Simulation summary

Experiment gives Ag2CO3 (P21/m) a band gap of 2.36 eV (monoclinic, powder, UV-vis diffuse reflectance).
Task: estimate the r²SCAN result for monoclinic Ag₂CO₃.
Answer: computed widest gap near the Fermi level 0.832 eV and computed gap between filled and empty levels 0.832 eV

Task: estimate the LDA result for the vanadium cobalt nickel silicide VCoNiSi₃ (space group R3m).
Answer: computed widest gap near the Fermi level 0.402 eV and computed gap between filled and empty levels 0.402 eV

In the lab, undoped WSe2 (2H, P63/mmc) shows a band gap of 1.2 eV (bulk, indirect).
Q: What does PBE give for neutral interstitial hydrogen in 2H-WSe₂ (24-atom simulation cell)?
A: The computed widest gap near the Fermi level is 0.564 eV and the computed gap between filled and empty levels is 0.000 eV.

Q: What does PBE+U give for iron substituting for manganese in MnSrSbF (space group P4/nmm) (1/8 substitution)?
A: The computed widest gap near the Fermi level is 0.328 eV and the computed gap between filled and empty levels is 0.000 eV.